Calculated properties

Within RPBE+D3, Mg2Cd4Se3Te3 [P3m1] (at 3 GPa) is found to have a theoretical min. direct gap of 0.848 eV. Within revPBE, orthorhombic Ba$_2$ZrTiO$_6$ [Amm2, no. 38] is found to have a theoretical min. direct gap of 3.131 eV. A two-dimensional crystal of MoSeTe was studied in HSE06, where its theoretical min. direct gap equals 1.758 eV. Within HSE06, trigonal ordered Hf$_{0.5}$Zr$_{0.5}$S$_2$ [P$\bar{3}$m1, no. 164] (+4.5% biaxial strain in the (0001) plane) is found to have a theoretical min. direct gap of 1.989 eV. 19H-SiC [P3m1, no. 156] was studied in r²SCAN+D4, where its theoretical min. direct gap equals 3.545 eV. Experiment gives SiC (3C, F-43m) a smallest direct gap of 6.0 eV (298 K). Within GGA-PBE, α-cristobalite SiO2 [P41212] (+0.75% biaxial strain in the (001) plane) is found to have a theoretical min. direct gap of 6.030 eV. When unstrained SiO2 (P42/mnm) is measured, the optical gap is 8.75 eV (single crystal, 290 K, optical absorption threshold). orthorhombic SrAg$_2$ZrSe$_4$ [Cmm2, no. 35] (on the lattice of SrAg2ZrTe4) was studied in HSE06, where its theoretical min. direct gap equals 2.863 eV. tetragonal InS [I4/mcm, no. 140] was studied in revPBE, where its theoretical min. direct gap equals 0.265 eV. Measurements on InS (β, orthorhombic) find a smallest direct gap of 2.58 eV. Within r²SCAN, orthorhombic Na$_2$PtO$_2$ [Immm, no. 71] (+1.5% uniaxial strain along [001], other dimensions held) is found to have a theoretical min. direct gap of 2.317 eV. LiAgSbNbO6 [R3] was studied in PBE0, where its theoretical min. direct gap equals 3.756 eV. tetragonal ordered Ba$_{0.5}$Sr$_{0.5}$F$_2$ [P4/nmm, no. 129] was studied in HSE06@PBE, where its theoretical min. direct gap equals 8.974 eV. Within PBE+D3(BJ), tetragonal CuI (-2% uniaxial strain along [110]) is found to have a theoretical min. direct gap of 1.467 eV. In experiments on unstrained CuI (F-43m), the band gap is 2.95 eV.